DFT results

With PET-OMat-S (machine-learned potential), we obtain for Al₈MoCr (space group C2/m, #12) a volume of 15.0 Å³/atom. With MACE-MPA-0 (machine-learned potential), we obtain for Co₃Cr₃Ge₂ (space group P6̄m2, #187) (remark: without LO-TO splitting) a top zone-centre optical mode of 279 1/cm. Calculations on K4CdP2 (space group R-3m) (+3% uniaxial strain along [0001], other dimensions held) with LDA (remark: doubtful) yield a low-frequency dielectric constant of 8.5. With LDA (VWN), we obtain for Ni₆FePt (space group Fm3̄m, #225) ((001) plane strained biaxially by +1.5%) a net magnetization of 0.86 μB per atom. With vdW-DF-cx, we obtain for PdS₂ (palladium disulfide) (space group Pbca, #61) ((001) plane strained biaxially by +1%) a calculated energy gap of 0.00 eV. Measurements on unstrained PdS2 (Pbca) find a band gap of 0.7 eV. Calculations on Al (aluminium) (space group R3̄m, #166) with LDA yield an electronic density of states near the Fermi level (within about 0.4 eV) of 0.240 states/eV per atom. With PBEsol, we obtain for MgZn4O5 (space group C2/m) (-1.5% biaxial strain in the (001) plane) (remark: without LO-TO splitting) a top zone-centre optical mode of 512 1/cm. With PBEsol, we obtain for NbTiCSi (space group R3m, #160) an enthalpy of formation of -0.66 eV per atom. With LDA, we obtain for ZrCl₄ (zirconium chloride) (space group P2/c, #13) (under 2 GPa pressure) a volume of 22.8 Å³/atom. Experimentally, ZrCl4 (P2/c) at ambient pressure has a volume of 27.82 Å³/atom (diffraction). Calculations on ordered Ta₀.₂₅Nb₀.₇₅P (space group C2, #5) (uniaxial strain ε = +2% along [100]) with PBEsol yield a volume of 15.7 Å³/atom. Calculations on SnGe₆Pb (space group Pm, #6) ((100) plane strained biaxially by +1%) with PBE yield a strain energy of 1.629 meV per atom and a mean in-plane stress σ∥ (positive = tensile) of 1.021 GPa. With PBEsol, we obtain for W₅TaN₆ (space group C2/m, #12) an electronic density of states near the Fermi level (within about 0.4 eV) of 0.379 states/eV per atom. Calculations on hexagonal BaVSe3 (space group P63/mmc) (+3% biaxial strain in the (0001) plane) with PBE yield an electronic density of states near the Fermi level (within about 0.2 eV) of 0.843 states/eV per atom, a spin polarization near the Fermi level of 77.78 %, a largest on-site spin moment of 1.046 μ_B, a strain energy of 10.54 meV per atom and a mean in-plane stress σ∥ (positive = tensile) of 2.141 GPa. Calculations on ordered PdGe₀.₄Si₀.₆ (space group C2/m, #12) with PBEsol yield a lowest q = 0 optical phonon frequency ν_opt (minus sign if imaginary) of 57.29 1/cm. With PBEsol, we obtain for In₅PAs₂Sb₂ (space group Cm, #8) ((010) plane strained biaxially by -1.2%) a strain energy of 2.678 meV per atom and a mean in-plane stress σ∥ (positive = tensile) of -1.196 GPa. With PBEsol, we obtain for PdNa₂C₂ (space group P3̄m1, #164) ((0001) plane strained biaxially by +2.4%) a lowest q = 0 optical phonon frequency ν_opt (minus sign if imaginary) of 81.48 1/cm. Calculations on wurtzite cadmium(II) selenide (space group P6₃mc, #186) (uniaxial strain ε = -1.5% along [112̄0]) with PBE yield a strain energy of 0.889 meV per atom and an applied uniaxial stress (σ > 0 for tension) of -0.635 GPa. With PBEsol, we obtain for Ni₆FeMn (space group P4/mmm, #123) (uniaxial strain ε = +3% along [001]) a net magnetization of 1.22 μB per atom. Calculations on PbSiCSn (space group P3m1, #156) with rev-vdW-DF2 (remark: doubtful: it includes the strain energy of another functional's geometry) yield an enthalpy of formation of 0.40 eV per atom. With LDA, we obtain for Pb2TiHfO6 (space group Pmm2) a volume of 13.0 Å³/atom. With PET-OMAD-S (machine-learned potential), we obtain for orthorhombic Al₆Mn ((001) plane strained biaxially by +2.25%) a volume of 15.4 Å³/atom. Calculations on Li₆NBr₃ (space group I4/m, #87) (relaxed from the Cm phase) with MS2 yield a structural energy difference relative to the I4/m form of 0.000 meV per atom. Calculations on W2Hf2S3Te5 (space group Pm) with rev-vdW-DF2 yield an enthalpy of formation of -0.58 eV per atom. With PBEsol, we obtain for ordered Si₂.₇₅Ge₀.₂₅N₄ (space group P1, #1) (uniaxial strain ε = +1% along [001]) a strain energy of 1.044 meV per atom and an applied uniaxial stress (σ > 0 for tension) of 3.216 GPa.